Computed values

Zr₂ScNi₃ (Immm)
functional: RPA@r2SCAN
energy of formation: -0.4 eV/atom

CsRb₃Gd₄S₈ (R3̄m)
functional: DFT-r2SCAN
energy of formation: -2.1 eV/atom

SbScSeTe₂ (R3m)
functional: r2SCAN+rVV10
remark: doubtful: it includes the strain energy of another functional's geometry
energy of formation: -0.9 eV/atom

Mg₄IrAuIn₂ (P6̄m2)
functional: DFT-r2SCAN
energy of formation: -0.4 eV/atom

CdZn₆Te₇ (R3m)
functional: WC
remark: doubtful: it includes the strain energy of another functional's geometry
energy of formation: -0.3 eV/atom

Pt₂Cu₇ (Immm)
functional: DFT-PBEsol
energy of formation: 0.0 eV/atom

ScP (P-6m2)
functional: PET-OMAD-S (machine-learned potential)
energy of formation: -1.2 eV/atom
experimental value: ScP (Fm-3m): formation enthalpy -343 kJ/mol (298 K, Knudsen effusion at 1767-2209 K)

BaCaMg₄As₄ (Cmmm)
functional: DFT-r2SCAN
energy of formation: -1.0 eV/atom

La₅Nb₂O₁₂ (C2/m)
functional: MACE-MPA-0 (machine-learned potential)
energy of formation: -3.4 eV/atom

Zr₆C₂O (P4₂/mnm)
functional: DFT (LDA)
remark: doubtful: it includes the strain energy of another functional's geometry
energy of formation: -1.1 eV/atom

Rb₂AgYF₆ (Fm3̄m)
functional: DFT-PBEsol
energy of formation: -2.9 eV/atom

MnIrP (P-62m)
functional: DFT-PBEsol
energy of formation: -0.5 eV/atom

PbCdSe2 (P4/mmm)
functional: PET-OMat-S (machine-learned potential)
energy of formation: -0.5 eV/atom

LaFBr₂ (R3m)
functional: DFT-r2SCAN
remark: doubtful: it includes the strain energy of another functional's geometry
energy of formation: -3.2 eV/atom

NiFe₂TiO₆ (R3)
functional: DFT-r2SCAN
remark: doubtful
energy of formation: -2.0 eV/atom

ScInGaAlO₆ (R3)
functional: DFT-HSE06
remark: doubtful: the cell isn't fully relaxed
energy of formation: -2.5 eV/atom